DFT results

Crystal; Symmetry; Case; Method; Remark; Result; lab value
CrNiGe; P63/mmc; -; PET-OMat-S (machine-learned potential); not the ground state; bulk modulus 114 GPa; -
ZrPd; P4/nmm, tetragonal; on the lattice of NbPd; PET-MAD-S 1.6 (machine-learned potential); -; "polycrystalline shear modulus in the Voigt-Reuss-Hill approximation 47.46 GPa; E_Hill 130.2 GPa; C11 186.7 GPa; C12 165.5 GPa; C13 147.8 GPa; C33 234.1 GPa"; -
Sc4AsS4; C2/m, monoclinic; +4.5% uniaxial strain along [100]; HSE06; -; D(E) averaged from about 0.2 eV below to about 0.2 eV above EF 0.231 states/eV per atom; -
RuCuAl2; P4/mmm, tetragonal; -; PET-OMat-S (machine-learned potential); -; formation enthalpy -0.5 eV/atom; -
C4H12Br4FeAs; F-43m, cubic; +4.5% shear strain between [001] and [110]; revPBE0; -; magnetic moment 0.2 μB per atom; -
Ir3CuAl4; P2/m, monoclinic; -; MACE-MPA-0 (machine-learned potential); -; "polycrystalline shear modulus in the Voigt-Reuss-Hill approximation 82.46 GPa; E_Hill 217.6 GPa; VRH Poisson's ratio 0.320; longitudinal sound speed in the polycrystalline material 5.262 km/s; transverse wave speed cT in a polycrystalline solid 2.709 km/s; θD from the mean sound velocity 376.4 K"; -
HCl; Pnma, orthorhombic; at 1.5 GPa; r2SCAN+D3(BJ); -; cell volume per atom 16 Å³ per atom; HCl (Cmc21) at ambient pressure: volume = 19.77 Å³/atom (diffraction)
RuTi4Al5; P4/mmm; -; r²SCAN; -; "D(E) averaged from about 0.2 eV below to about 0.2 eV above EF 0.756 states/eV per atom; polycrystalline shear modulus in the Voigt-Reuss-Hill approximation 77.91 GPa; E_Hill 194.6 GPa; C11 227.8 GPa; C12 68.09 GPa; C13 103.8 GPa"; -
Na2H16SO12; P-1, triclinic; -; DD-RSH-CAM; -; calculated minimum direct energy gap 10.74 eV; -
TlPtF3; Pm-3m, cubic; -; BLYP; -; bulk modulus 66 GPa; -
Ag2Te3; Fdd2, orthorhombic; +5.4% shear strain between [001] and [100]; optB88-vdW; -; D(E) averaged from about 0.2 eV below to about 0.2 eV above EF 0.076 states/eV per atom; -
Ti2VMo2; R-3m, rhombohedral; -; WC; -; D(E) averaged from about 0.2 eV below to about 0.2 eV above EF 1.295 states/eV per atom; -
L12 CrPd3; -; +1.6% biaxial strain in the (001) plane; PBEsol+DMFT; -; "maximum long-time d-shell magnetic moment in the paramagnetic phase 4.309 μB; largest instantaneous d-electron local moment 4.402 μB"; -
MnRh5Ag2; I4/mmm; -; PBEsol; not the ground state; lowest zone-center optical phonon frequency (negative if imaginary) 106.0 cm-1; -
In4Bi; P-3m1, trigonal; +1.2% shear strain between [0001] and [11-20]; PBEsol+D3(BJ); -; "D(E) averaged from about 0.2 eV below to about 0.2 eV above EF 0.418 states/eV per atom; total energy per atom referenced to zero strain 0.091 meV/atom; shear component of the stress tensor 0.116 GPa"; -
NbGaF3; Pm-3m; -; rev-vdW-DF2; -; D(E) averaged from about 0.2 eV below to about 0.2 eV above EF 1.237 states/eV per atom; -